1. CdPSe3 (R-3): rev-vdW-DF2 calculated energy gap 1.05 eV; vs lab value: band gap = 2.28 eV (rhombohedral)
2. ordered NaCl0.5Br0.5 (R-3m, #166): r2SCAN calculated energy gap 5.06 eV
3. Rh, (0001)-oriented film, around 11 angstroms thick, outermost rhodium swapped out for palladium: PBE calculated energy gap 0.00 eV
4. hexagonal BiNa3 (P63/mmc, #194), (0001) face, d_slab = 19.3 Å: HSE06 calculated energy gap 0.41 eV; vs lab value: BiNa3 (bilayer (two triple layers), (001) oriented, P63/mmc): band gap = 0.41 eV (few layers, film, 2 layers, 5 K, scanning tunnelling spectroscopy)
5. CdI2-type Se2Sn, nanosheet, 3-layer: HSE06@PBE calculated energy gap 1.24 eV; vs lab value: bulk Se2Sn (1T layered hexagonal (trigonal), P-3m1): band gap = 1.0 eV (optical absorption)
6. As3Ga4InSb2 (Imm2, #44), (010) face, d_slab = 6.4 Å: PBE calculated energy gap 0.00 eV
7. AlCo2Fe3Ni2 (I4mm, #107): PBEsol calculated energy gap 0.00 eV
8. MgZn3O4 (Pm): AM05 calculated energy gap 1.41 eV; vs lab value: Mg0.25Zn0.75O (alloy, wurtzite, P63mc): band gap = 3.8 eV (film, 300 K, optical absorption)